Computed values

Q: What does DFT-r2SCAN give for a neutral Sn antisite on the Te site (Sn_Te) (site 5 of 6) in SnGe5Te6 [Cm] (36 atoms per supercell, pure elements as reference)?
A: The formation energy is 1.40 eV.

Q: What does SevenNet-0 (machine-learned potential) give for a neutral Se monovacancy (V_Se) (site 2 of 4) in MgPbSn4Se6 [P2/m] (24 atoms per supercell, pure elements as reference)?
A: The formation energy is 1.46 eV.

Task: estimate the DFT (LDA) result for Hf2TiO6(001) surface [P42/mnm] (thickness t = 4.7 Å).
Answer: conduction band minimum below the vacuum level 2.43 eV

Q: What does DFT-r2SCAN give for Ni at the Ir position (Ni_Ir) in Sr4IrO6 [R-3c] (1 of 4 replaced)?
A: The substitution energy is 0.08 eV.

Q: What does DFT-PBEsol give for SmCoSb2 [P4/nmm]?
A: The maximum local spin moment is 5.548 Bohr magnetons.

Task: estimate the vdW-DF result for Nb at the Ta position (Nb_Ta) in theta-TaN [P-6m2] (12.5% Nb substitution).
Answer: average DOS within approximately ±0.4 eV of the Fermi level 0.068 states/eV per atom

Q: What does DFT-r2SCAN give for Si at the O position (Si_O) (next to 1 Mg and 3 Nb) in Mg3Nb6O11 [P-3m1] (1 of 22 replaced)?
A: The a is 6.089 Å, the cell parameter along the c axis is 7.603 Å, the mean distance between the dopant and its 4 nearest neighbours is 2.482 Å and the volume change per atom is 3.187 %.

Q: What does rev-vdW-DF2 give for Ge at the B position (Ge_B) (site 2 of 2) in Ca4LuB3O10 [Cm] (1 of 6 replaced) (remark: doubtful: it includes the strain energy of another functional's geometry)?
A: The substitution energy is 5.09 eV.

Task: estimate the DFT-HSE06 result for a neutral Zn monovacancy (V_Zn) in CaZnSn [F-43m] (24 atoms per supercell, pure elements as reference) (remark: doubtful: it includes the strain energy of another functional's geometry).
Answer: formation energy 0.47 eV

Q: What does MS-PBEl give for Ni5SnAs2(001) surface [Immm] (thickness t = 16.7 Å) (remark: doubtful: it includes the strain energy of another functional's geometry)?
A: The specific surface energy is 1.15 J m⁻².

Task: estimate the DFT-r2SCAN result for La5Sn3Br [P63/mcm].
Answer: a 9.720 Å and cell parameter along the c axis 7.019 Å
When it is measured, a = 9.637, c = 6.931 Å (diffraction).

Q: What does rMS-RPBEl give for RbAgS3 [C2/c]?
A: The me* is 0.63 m_0.